First-principles data

compound  space group  method  volume [Å³/atom]  lab value
CdO  Fm3̄m  LAK  13.7  volume = 12.95 Å³/atom (diffraction)
Mg4GeSe3S2  Cm  DFT-PBEsol  19.5  -